Computed values

With optB88-vdW, we obtain for NaCrSi2O6 (space group C2/c) a modulus of elasticity in shear (isotropic) of 73.0 GPa, an aggregate Young's modulus of 183 GPa, an isotropic Poisson ratio ν of 0.252, an elastic stiffness coefficient c11 of 224 GPa, an elastic stiffness coefficient c12 of 88.9 GPa and an elastic stiffness coefficient c13 of 57.9 GPa.
Calculations on KAl3(SO4)2(OH)6 (space group R-3m) with r²SCAN0 yield a modulus of elasticity in shear (isotropic) of 54.0 GPa, an aggregate Young's modulus of 127 GPa, an isotropic Poisson ratio ν of 0.179, an elastic stiffness coefficient c11 of 200 GPa, an elastic stiffness coefficient c12 of 51.2 GPa and an elastic stiffness coefficient c13 of 26.0 GPa.
Calculations on AlB2-type tantalum diboride with MS2 yield a modulus of elasticity in shear (isotropic) of 206 GPa, an aggregate Young's modulus of 509 GPa, an isotropic Poisson ratio ν of 0.234, an elastic stiffness coefficient c11 of 649 GPa, an elastic stiffness coefficient c12 of 134 GPa and an elastic stiffness coefficient c13 of 230 GPa. Experimentally, TaB2 (P6/mmm) has a shear modulus of 228 GPa (powder) and a Young's modulus of 551 GPa (powder).
With r²SCAN+D4, we obtain for Ca4LaO(BO3)3 (space group Cm) a modulus of elasticity in shear (isotropic) of 41.5 GPa, an aggregate Young's modulus of 110 GPa, an isotropic Poisson ratio ν of 0.325, an elastic stiffness coefficient c11 of 161 GPa, an elastic stiffness coefficient c12 of 70.4 GPa and an elastic stiffness coefficient c13 of 86.4 GPa.
Calculations on tungsten with r²SCAN+D3 yield a modulus of elasticity in shear (isotropic) of 167 GPa, an aggregate Young's modulus of 429 GPa, an isotropic Poisson ratio ν of 0.283, an elastic stiffness coefficient c11 of 570 GPa, an elastic stiffness coefficient c12 of 208 GPa and an elastic stiffness coefficient c13 of 208 GPa. Experimentally, it has a shear modulus of 152 GPa (bcc), a Young's modulus of 411 GPa (isotropic), a Poisson's ratio of 0.28 (wire), a C11 of 512.6 GPa (single crystal, 293 K, ultrasonic) and a C12 of 198 GPa (bcc, single crystal, 298 K).
With DFT (PBE), we obtain for tiemannite (mercury selenide) a modulus of elasticity in shear (isotropic) of 13.9 GPa, an aggregate Young's modulus of 37.6 GPa, an isotropic Poisson ratio ν of 0.353, an elastic stiffness coefficient c11 of 52.3 GPa, an elastic stiffness coefficient c12 of 37.6 GPa and an elastic stiffness coefficient c13 of 37.6 GPa. Experiment gives HgSe (F-43m) a shear modulus of 14.8 GPa (isotropic average of measured elastic constants), a Poisson's ratio of 0.361 (isotropic average of measured elastic constants), a C11 of 61 GPa (300 K) and a C12 of 51 GPa (single crystal).
Calculations on crocoite (lead chromate) with r2SCAN meta-GGA yield a modulus of elasticity in shear (isotropic) of 22.0 GPa, an aggregate Young's modulus of 57.4 GPa, an isotropic Poisson ratio ν of 0.305, an elastic stiffness coefficient c12 of 20.8 GPa, an elastic stiffness coefficient c13 of 31.5 GPa and an elastic stiffness coefficient c33 of 73.6 GPa.
Calculations on chalcopyrite copper gallium diselenide (space group #122) with DFT (PBE) yield a modulus of elasticity in shear (isotropic) of 28.8 GPa, an aggregate Young's modulus of 74.5 GPa, an isotropic Poisson ratio ν of 0.294, an elastic stiffness coefficient c11 of 84.4 GPa, an elastic stiffness coefficient c12 of 48.0 GPa and an elastic stiffness coefficient c13 of 48.1 GPa.
With HSE06+D3, we obtain for tetragonal tungsten disilicide (space group #139) a modulus of elasticity in shear (isotropic) of 237 GPa, an aggregate Young's modulus of 548 GPa, an isotropic Poisson ratio ν of 0.155, an elastic stiffness coefficient c11 of 509 GPa, an elastic stiffness coefficient c12 of 140 GPa and an elastic stiffness coefficient c13 of 108 GPa. Measurements on it find a shear modulus of 204 GPa, a Young's modulus of 467.9 GPa, a Poisson's ratio of 0.15 (single crystal, ultrasonic pulse echo at room temperature), a C11 of 442.8 GPa, a C12 of 121.7 GPa and a C13 of 81 GPa.
With rev-vdW-DF2, we obtain for rock-salt ytterbium monosulfide (space group #225) a modulus of elasticity in shear (isotropic) of 54.1 GPa, an aggregate Young's modulus of 129 GPa, an isotropic Poisson ratio ν of 0.190, an elastic stiffness coefficient c11 of 186 GPa, an elastic stiffness coefficient c12 of 11.3 GPa and an elastic stiffness coefficient c13 of 11.3 GPa.
With AM05, we obtain for zircon-type holmium orthovanadate a modulus of elasticity in shear (isotropic) of 53.2 GPa, an aggregate Young's modulus of 141 GPa, an isotropic Poisson ratio ν of 0.329, an elastic stiffness coefficient c11 of 249 GPa, an elastic stiffness coefficient c12 of 49.8 GPa and an elastic stiffness coefficient c13 of 86.7 GPa. Measurements on it find a C11 of 246.4 GPa.
With revPBE, we obtain for LiCaAlF6 (space group P-31c) a modulus of elasticity in shear (isotropic) of 32.8 GPa, an aggregate Young's modulus of 83.0 GPa, an isotropic Poisson ratio ν of 0.264, an elastic stiffness coefficient c11 of 101 GPa, an elastic stiffness coefficient c12 of 34.8 GPa and an elastic stiffness coefficient c13 of 40.0 GPa. As measured, it has a Young's modulus of 110 GPa (single crystal).